Computed values

Formula	Space group	Method	Remark	Highest zone-center phonon [cm-1]	measured
BaCr₂S₃	Cmcm	DFT (r2SCAN)	without LO-TO splitting	400	-
Rb₂PdP₂	Cmcm	r2SCAN+rVV10	without LO-TO splitting	503	-
Sc₅Pd₄Si₆	Immm	DFT (r2SCAN)	without LO-TO splitting	466	-
calcite-type InBO3	R-3c	DFT (r2SCAN)	without LO-TO splitting	1239	-
Dy₂S₃	Pnma	DFT (r2SCAN)	without LO-TO splitting	350	-
KNaMg2Si4O10F2	C2/m	DFT (r2SCAN)	without LO-TO splitting	1148	-
Tl₄PbI₆	Pbam	r2SCAN+rVV10	without LO-TO splitting	112	-
η-Mn3N2	I4/mmm	DFT (r2SCAN)	without LO-TO splitting	640	-
SmBi₂O₄Cl	P4/mmm	DFT (r2SCAN)	without LO-TO splitting	538	-
SrSn(SO4)2	P-3	DFT (r2SCAN)	has imaginary modes; without LO-TO splitting	1185	-
NaIO2F2	Cmcm	DFT (r2SCAN)	without LO-TO splitting	864	-
Sr₂Pb₂EuCu₃O₈	P4/mmm	PBEsol+U	has imaginary modes; without LO-TO splitting	630	-
Li₄(OH)₃Cl	P2₁/m	DFT (r2SCAN)	without LO-TO splitting	3794	-
Li₃UO₄	I4/mmm	r2SCAN+U	without LO-TO splitting	602	-
SrNb₂O₆	C2/m	DFT (r2SCAN)	without LO-TO splitting	858	-
AgCr2S4	Fd-3m	DFT (r2SCAN)	without LO-TO splitting	369	-
LaCoIrO₆	P312	r2SCAN+U	without LO-TO splitting	740	-
LiInSiO4	Pnma	DFT (r2SCAN)	without LO-TO splitting	1045	-
Pd₅Se₈	F4̄3m	DFT (r2SCAN)	without LO-TO splitting	239	-
LiTaO3	R-3c	DFT (r2SCAN)	has imaginary modes; without LO-TO splitting	917	-
LaPtSbO₆	P312	DFT (r2SCAN)	without LO-TO splitting	678	-
Bi(BF₄)₃	P6₃/m	DFT (r2SCAN)	without LO-TO splitting	1335	-
WSeS	P6̄m2	r2SCAN+rVV10	without LO-TO splitting	429	WSeS (Janus 2H-type monolayer, P3m1): highest zone-centre phonon = 420 cm⁻¹ (monolayer, 298 K, Raman)
BiScSe₃	P2₁/m	r2SCAN+rVV10	without LO-TO splitting	276	-